{"formula": "YSc2N3 (yttrium scandium nitride)", "sg": "I4/mmm, #139", "xc": "PET-OMAD-S+D3(BJ) (machine-learned potential)", "bulk modulus K [GPa]": 192}
{"formula": "GeSi2", "sg": "P3m1, #156", "case": "point defect P_Si (site 1 of 8), 1/32 substitution", "xc": "DFT-PBEsol", "cell parameter a [angstrom]": 3.895, "lattice constant c [angstrom]": 19.01, "average distance from the impurity site to the 4 nearest atoms [angstrom]": 2.390, "volumetric strain based on volume per atom [%]": -0.300}
{"formula": "SbSBr", "sg": "Pnma", "measured": "optical gap = 2.2 eV (approximate, light absorption)", "xc": "HSE06+D3(BJ)", "calculated largest energy gap near the Fermi level [eV]": 2.304, "calculated energy gap between occupied and unoccupied states [eV]": 2.304}
{"formula": "Mg2CdZnO4 (magnesium cadmium zinc oxide)", "sg": "Pm, #6", "case": "neutral point defect Va_O (next to 1 Cd, 1 Mg and 2 Zn), 32-atom host supercell", "xc": "DFT-PBE", "mean outward displacement of first-shell atoms from the defect site [angstrom]": -0.069, "maximum host-atom displacement Δr_max [angstrom]": 0.460}
{"formula": "AlGaNP", "sg": "Pm, #6", "case": "point defect Ge_N (next to 3 Al and 1 Ga), 1/8 substitution", "xc": "DFT (LDA)", "remark": "doubtful: it includes the strain energy of another functional's geometry", "substitution energy E_sub [eV]": 2.52}
{"formula": "GeSi2N4", "sg": "Imma, #74", "case": "neutral point defect Va_Si (4-fold site), 56-atom supercell, referenced to the pure elements", "xc": "DFT-r2SCAN", "defect formation enthalpy ΔHf [eV]": 10.78}
{"formula": "WMoO6", "sg": "Pm", "xc": "rev-vdW-DF2", "cell parameter a [angstrom]": 3.842, "unit cell dimension b [angstrom]": 3.740, "lattice constant c [angstrom]": 7.290}
{"formula": "Ge3Si", "sg": "P3m1", "case": "neutral Ge vacancy (site 9 of 9), 36-atom cell", "xc": "optB88-vdW", "calculated energy gap between occupied and unoccupied states [eV]": 0.000}
{"formula": "rock-salt InN", "measured": "InN (P63mc): volume = 15.39 Å³/atom (diffraction)", "xc": "DFT-PBEsol", "volume [Å3/atom]": 12.5}
{"formula": "Na3SbS4(001) surface", "sg": "I-43m, #217", "case": "10.7 Å thick", "xc": "DFT-PBEsol", "valence band maximum below the vacuum level [eV]": 6.20}
{"formula": "NbVN2", "sg": "P3m1", "case": "(11-20) surface, 6.1 Å film", "xc": "DFT-PBEsol", "surface formation energy [J/m^2]": 1.65}
{"formula": "InSb", "sg": "P4/nmm", "case": "sheet, 1 layer", "xc": "DFT-PBE", "remark": "doubtful: the k-mesh, or the interpolation on it, may be too coarse", "DOS within ~0.2 eV of EF [states/eV per atom]": 0.210}
{"formula": "WMo2 intermetallic", "sg": "Fmmm, #69", "case": "(001) slab, 6.6 Å thick", "xc": "DFT-PBEsol", "WF [eV]": 4.76}
{"formula": "Ga2AlAs3 (gallium aluminum arsenide)", "sg": "P1, #1", "xc": "DFT-PBEsol", "cell parameter a [angstrom]": 4.016, "unit cell dimension b [angstrom]": 6.602, "lattice constant c [angstrom]": 10.60}
{"formula": "WTaS2Se2", "sg": "P3m1, #156", "case": "point defect I_Se (next to 3 W), 1/8 substitution", "xc": "r2SCAN+rVV10", "substitution energy E_sub [eV]": 1.30}
{"formula": "MoGeSi", "sg": "I4mm, #107", "xc": "DFT-PBEsol", "DOS within ~0.2 eV of EF [states/eV per atom]": 0.123, "Voigt–Reuss–Hill shear modulus [GPa]": 168.9, "Hill Young's modulus EH [GPa]": 395.1, "elastic stiffness c11 [GPa]": 381.1, "elastic stiffness c12 [GPa]": 112.5, "elastic stiffness c13 [GPa]": 93.10}
{"formula": "marcasite-type FeP2", "measured": "band gap = 0.37 eV", "xc": "LAK", "calculated band gap Eg [eV]": 0.91}
{"formula": "Ni2BaPAs", "sg": "I4mm, #107", "xc": "DFT-PBEsol", "formation energy from the elements [eV atom⁻¹]": -0.76}
{"formula": "PdAu intermetallic", "case": "(11-20) thin film, thickness ≈ 8 Å, indexed as {110} in the underlying cubic cell, Pt substituted for the outermost Pd", "xc": "DFT (LDA)", "DOS within ~0.2 eV of EF [states/eV per atom]": 1.073}
{"formula": "zinc-blende GaAs", "sg": "F-43m", "measured": "formation enthalpy = -74 kJ/mol, or -0.383 eV/atom (zincblende)", "xc": "DFT-PBEsol", "formation energy from the elements [eV atom⁻¹]": -0.31}
{"formula": "fcc Co", "measured": "a = 3.55 Å (β, fcc), density = 8.8 g/cm³ (fcc, 298 K)", "xc": "DFT-PBEsol", "cell parameter a [angstrom]": 3.466, "volumetric mass density [g/cm3]": 9.397, "mean nearest-neighbour (NN) spacing [angstrom]": 2.451, "separation of the closest pair of atoms [angstrom]": 2.451}
{"formula": "kyanite (Al2SiO5)", "sg": "P-1", "case": "neutral O vacancy (site 3 of 10), 32-atom cell", "measured": "undoped Al2SiO5 (kyanite, P-1): band gap = 9.4 eV (300 K, normal-incidence specular reflectance)", "xc": "HSE06@PBE", "calculated largest energy gap near the Fermi level [eV]": 5.340, "calculated energy gap between occupied and unoccupied states [eV]": 5.340}
{"formula": "HfTe2 (hafnium telluride)", "sg": "P-3m1, #164", "case": "two-dimensional crystal, number of layers: 2", "xc": "DFT-r2SCAN", "WF [eV]": 4.85}
{"formula": "Pb4S2SeTe(100) surface", "sg": "C2/m, #12", "case": "14.1 Å thick", "xc": "DFT-PBEsol", "EA [eV]": 4.26}